According to DFT (PBEsol), tetragonal In₂Al₂SbAs₃ (#115) (-0.75% uniaxial strain along [001]) has a volume per atom of 26.7 Å³/atom. At the r²SCAN-L level, cubic Co₃PtSi₈ (#221) shows a volume per atom of 13.4 Å³/atom. At the DFT (r2SCAN) level, orthorhombic bismuth tantalate (#30) shows a volume per atom of 13.7 Å³/atom. As measured, BiTaO4 (Pnna) has a volume of 13.72 Å³/atom (diffraction). At the hybrid DFT (HSE06) level, LiAg5Sb2O8 (P-4) shows a volume per atom of 15.2 Å³/atom. According to DFT (r2SCAN), orthorhombic Au₂In (#36) has a volume per atom of 20.1 Å³/atom. At the DFT (r2SCAN) level, tetragonal ZrTiZn (#107) shows a volume per atom of 18.2 Å³/atom. According to rev-vdW-DF2, monoclinic ZrNbSe₂Te₂ (#10) has a volume per atom of 26.5 Å³/atom. According to DFT (PBEsol), orthorhombic Ta₂TiFe₃Co₃Si₃ (#44) has a volume per atom of 11.9 Å³/atom. At the r²SCAN+rVV10 level, rhombohedral Ga₃AlPAs₃ (#160) (-1.2% biaxial strain in the (11-20) plane) shows a volume per atom of 21.6 Å³/atom. According to TM, In2Al2N3Sb (Pmm2) has a volume per atom of 17.4 Å³/atom. At the DFT (PBEsol) level, tetragonal Mn₂CoAl₃ (#123) shows a volume per atom of 12.2 Å³/atom. At the DFT (r2SCAN) level, tetragonal SrZnGaN (#129) shows a volume per atom of 18.2 Å³/atom. According to DFT (r2SCAN), NaLi3B2F10 (C2/m) (+0.5% biaxial strain in the (001) plane) has a volume per atom of 10.7 Å³/atom. According to DFT (r2SCAN), orthorhombic BaAl₂Te₄ (#66) has a volume per atom of 36.2 Å³/atom. As measured, BaAl2Te4 (P4/nbm) has a volume of 34.77 Å³/atom (diffraction). At the DFT (LDA) level, trigonal CsLiZrF₆ (#149) shows a volume per atom of 17.1 Å³/atom. According to SOGGA, Nb4CN2 (I-4m2) has a volume per atom of 11.8 Å³/atom.